Calculated properties

Within PBEsol+DMFT, a zinc substitutional on lithium ($\mathrm{Zn_{Li}}$) in cation-ordered rock-salt Li$_{3}$NbO$_{4}$ (sublattice concentration 1/12) is found to have a long-time d-shell moment in the paramagnet (maximum over sites) of 0.803 μ_B and a largest instantaneous d-shell magnetic moment of 1.508 μ_B. Within HSE12s, the (100) surface plane of SrMgSi (space group Pnma) (7.7 Å slab) is found to have a calculated E$_{g}$^dir of 0.345 eV. TiTaCo$_{2}$Al$_{4}$ (space group Pmm2) was studied in optB86b-vdW, where its DOS within ~0.4 eV of E$_{F}$ equals 0.538 states/eV per atom. The (11$\bar{2}$0) surface plane of MoAs (space group P$\bar{6}$m2) (6.6 Å slab) was studied in rMS-RPBEl, where its electron work function equals 4.39 eV. P substituting for Ge in Y4SiGeS2 (space group I-4m2) (1 in 4) was studied in DFT (PBEsol), where its ΔE$_{sub}$ equals -1.81 eV. Within optB88-vdW, a (10$\bar{1}$0) slab of Zr$_{3}$CoNi$_{2}$Al$_{3}$ (thickness ≈ 12 Å, indices referred to the ordered cell, Fe substituted for the outermost Ni) is found to have a DOS within ~0.2 eV of E$_{F}$ of 0.965 states/eV per atom and a largest local magnetic moment (spin contribution) of 0.001 μ_B. Within r²SCAN+rVV10, the (110) surface plane of Ag$_{2}$HgGeSe$_{2}$Te$_{2}$ (space group Fmm2) (9.2 Å slab) is found to have a conduction band minimum below the vacuum level of 4.31 eV. Within r2SCAN meta-GGA, Hf5C3Sn2 (space group C2/m) is found to have a DOS within ~0.4 eV of E$_{F}$ of 0.261 states/eV per atom. Within r2SCAN meta-GGA, the (010) surface plane of Y$_{2}$ScIn$_{3}$Se$_{6}$ (space group C2/m) (18.0 Å slab) is found to have an ionization potential of 3.80 eV. CaOBr (space group C2/m) was studied in r²SCAN+D3(BJ), where its V/N equals 21.4 Å3/atom. Co substituting for Fe (site 2 of 2) in MnFe3Al4 (space group P4/mmm) (1 in 12) was studied in BEEF-vdW, where its DOS within ~0.4 eV of E$_{F}$ equals 0.904 states/eV per atom, its DOS spin polarization near E$_{F}$ equals -29.74 %, its cell spin magnetic moment equals 16.11 μ_B and its largest local magnetic moment (spin contribution) equals 2.456 μ_B. Within GW (G0W0@PBEsol), the neutral tin self-interstitial ($\mathrm{Sn_{i}}$) in Ba$_{2}$ZrSnO$_{6}$ (space group P4/mmm) (30 atoms/cell) is found to have a calculated largest gap near E$_{F}$ of 3.467 eV and a calculated energy gap between occupied and unoccupied states of 3.467 eV. In experiments on undoped BaZr0.5Sn0.5O3 (alloy, Pm-3m), the band gap is 4.2 eV (UV-vis diffuse reflectance at room temperature). LiAgHgBr4 (space group I-4) was studied in DFT-LDA, where its directionally averaged hole effective mass (harmonic mean) equals 0.617 m0 and its mixing energy relative to Li$_{2}$HgBr$_{4}$ and Ag$_{2}$HgBr$_{4}$ in the I$\bar{4}$ structure equals 0.182 meV atom⁻¹. Within TASK, the (11$\bar{2}$0) surface plane of Ti$_{2}$Cr$_{2}$CN$_{3}$ (space group R$\bar{3}$m) (4.4 Å slab) (remark: doubtful) is found to have an electron work function of 3.84 eV. Within r2SCAN meta-GGA, Sn$_{3}$As$_{2}$S$_{6}$ (space group P$\bar{3}$) is found to have a formation energy from the elements of -0.28 eV/atom. Ti$_{6}$Fe$_{4}$AlIn (space group I4/mmm) was studied in DFT (PBEsol), where its V/N equals 14.1 Å3/atom.